formula; space group; case; measured; theory; remark; result
Ge4STe3; Pm; -; -; rev-vdW-DF2; -; "shortest distance from S to its first shell of neighbours 2.497 Å; longest distance from S to its first shell of neighbours 2.584 Å"
NbH; I4/mmm; +1.5% biaxial strain parallel to (001); unstrained NbH (phase not stated): density = 7.6 g/cm³; DFT-r2SCAN; -; "lattice constant a 3.256 Å; lattice constant c 3.867 Å; density 7.609 g/cm³; mean distance to the nearest neighbour 1.933 Å; shortest distance from H to its first shell of neighbours 1.933 Å; longest distance from H to its first shell of neighbours 1.933 Å"
PbZnSnSe4; I-4; uniaxially strained by +2% along [001]; -; PET-OMAD-S (machine-learned potential); -; volume 30.4 Å³/atom
β-TaNO; P21/c; -; volume = 10.66 Å³/atom (diffraction); DFT-PBEsol; -; volume 10.6 Å³/atom
MnP-type CrP; -; -4.5% biaxial strain parallel to (100); -; AM05; -; density of states within about 0.2 eV of the Fermi level 0.798 states/eV per atom
CuInPCl; I212121; +1% biaxial strain parallel to (001); -; DFT-PBEsol; -; energy relative to the unstrained cell 0.829 meV/atom
CaCuOSe; Cmcm; -; -; MACE-MPA-0 (machine-learned potential); doubtful: it relaxed to a cell whose proportions differ from the given one's by over 8%; lowest optical phonon at the zone centre (negative if imaginary) -56.43 cm⁻¹
SrCo2Re2O7; R32; -; -; PBE+U; -; "lattice constant a 5.539 Å; lattice constant c 26.76 Å"
Li3In; Fm-3m; uniaxially strained by +3% along [110]; -; revPBE; -; "density of states within about 0.2 eV of the Fermi level 0.404 states/eV per atom; mean Fermi velocity 8.380 10⁵ m/s"
PbHfO3; Amm2; +2.4% biaxial strain in the (100) plane; -; DFT-r2SCAN; doubtful; energy relative to the unstrained cell 12.90 meV/atom
W3MoS12; P4/mmm; -; -; DFT-PBE; doubtful; density of states within about 0.4 eV of the Fermi level 0.623 states/eV per atom
YCd4BiO4; P4/mmm; -; -; DFT (LDA); -; calculated band gap 0.00 eV
L12 LaPd3; -; -; -; AM05; -; "density of states within about 0.2 eV of the Fermi level 0.244 states/eV per atom; mean Fermi velocity 7.574 10⁵ m/s"
La2FeAlO6; I4/m; -3% biaxial strain parallel to (110); -; DFT-PBE; doubtful: the cells may be in different spin or electronic states, so their differences needn't come from the stated change; "density of states within about 0.2 eV of the Fermi level 0.431 states/eV per atom; spin polarisation near the Fermi level -99.99 %; largest spin moment on one atom 0.878 μB; energy relative to the unstrained cell -12.79 meV/atom; mean in-plane stress, positive in tension -8.276 GPa"
Mg2Pb; Fm-3m; -; bulk modulus = 38.6 GPa (Voigt average from measured stiffnesses); DFT (LDA); -; bulk modulus 42 GPa
MoSTe; -; 2D sheet; -; DFT-PBE; doubtful; electron affinity 3.39 eV